Simulation summary

| crystal | space group | case | lab value | functional | calculated E_gap [eV] |
|---|---|---|---|---|---|
| CuCd2InSe4 (copper cadmium indium selenide) | Cm | -1% equibiaxial strain in (010) | unstrained CuCd2InSe4 (alloy, F-43m): band gap = 1.05 eV | SOGGA11-X | 2.45 |
| double perovskite Ba2O6ScTa | - | - | band gap = 4.66 eV (powder, diffuse reflectance) | HSE06 | 4.65 |
| MgZn2S3 (magnesium zinc sulfide) | P3m1 | pressure: 0.5 GPa | - | HSE12 | 3.96 |
| intermetallic Zr2Fe2Al | Immm | [100] axis strained by +3%, remaining dimensions unchanged | - | HSE12 | 0.00 |
| B8 barium monoxide | - | initial space group P63/mmc | BaO (phase not stated): band gap = 3.98 eV (2 K, direct, at X) | HSE06 | 3.84 |
| HfSnO4 | I-4m2 | +1.6% biaxial strain in the (110) plane, other dimensions held | - | M08-SO | 7.40 |
| CsSrI3 | Cmcm | - | - | LAK | 4.20 |
| zinc metatitanate | Cmc21 | - | ZnTiO3 (R-3): band gap = 3.06 eV | HSE06 | 4.06 |
| BaIO6RbSr | R3 | - | - | SCAN+rVV10 | 2.70 |
| Nb3Mo5 | P4mm | - | - | PBEsol | 0.00 |
| K2MgGeSe4 | I-42m | +3.6% biaxial strain in the (110) plane, other dimensions held | - | HSE06 | 2.92 |
| alpha-quartz silicon dioxide | - | - | band gap = 8.6 eV (XPS valence edge plus core-level electron energy loss onset) | r²SCAN+D4 | 6.60 |
| ordered In0.25Ga0.75P0.75As0.25 | R3m | - | - | GW (G₀W₀@HSE06) | 1.44 |
| RbZnSb (rubidium zinc antimonide) | P63/mmc | - | - | LDA | 0.57 |
| AlAsB2P2 | I-4m2 | +3% biaxial strain in (100), no Poisson relaxation | - | revM11 | 5.67 |
| AlB2-type zirconium diboride | - | - | - | HSE12s+SOC | 0.00 |
| intermetallic VRh7 | Fm-3m | - | - | HSE06 | 0.00 |
| Ba2BiLi2Sb | P-6m2 | - | - | r2SCAN | 1.04 |
| pyrite iron(II) disulfide | - | pressure: 15 GPa | - | HSE06 | 2.08 |
| zinc sulphide | P3m1 | - | ZnS (phase not stated): band gap = 3.7 eV (298 K) | RS-DDH | 3.52 |
| ordered Sn0.25Ge0.75S | Pm | +1.2% equibiaxial strain in (001) | Sn0.25Ge0.75S (Pnma): band gap = 1.4 eV (nanostructure, diffuse reflectance) | rVV10 | 1.19 |
| Hf2Ge (hafnium germanide) | I4/mcm | +3% [001]/[110] shear strain | unstrained Hf2Ge (I4/mcm): band gap = 0 eV (metallic, no gap) | PBEsol | 0.00 |
| SrZn2O3 (strontium zinc oxide) | Immm | -4.5% biaxial strain in (001), no Poisson relaxation | - | RS-DDH | 3.57 |
| Zr4B2TeSe | P-6m2 | - | - | HISS | 0.00 |
| intermetallic Ta8MnMo | P-1 | pressure: 10 GPa | - | PBEsol | 0.00 |
| intermetallic Nb7V | I4/mmm | - | - | HSE06 | 0.00 |
| LaAg2Al3 | P6/mmm | on the lattice of LaPd2Al3 | - | LDA | 0.00 |
| KLuPo2 | P63/mmc | - | - | MS2 | 1.15 |
| intermetallic MnFeNiGa | Imm2 | - | - | HSE06 | 0.00 |
| K2ScH5 (potassium scandium hydride) | P4/mmm | same cell size and shape as K2AlH5 | - | HSE06 | 3.27 |
| intermetallic CdRuPdIn | F-43m | same cell size and shape as MgRuPdIn | - | HISS+SOC | 0.00 |
| K2Li4BiAs | Pmm2 | - | - | r²SCAN+SOC | 0.61 |